Li3Cu3Ag (P-6m2, no. 187) | r2SCAN | bulk modulus 67 GPa
Mo2RuAl4B2 (Cmmm) | r2SCAN | bulk modulus 208 GPa
NbO2 (Pnma) | r2SCAN | bulk modulus 58 GPa [lab value: NbO2 (distorted rutile (alpha), I41/a): bulk modulus = 236 GPa (single crystal, ultrasonic measurements)]
Pd6ZrO8 (Fm-3m, no. 225) | r2SCAN | bulk modulus 168 GPa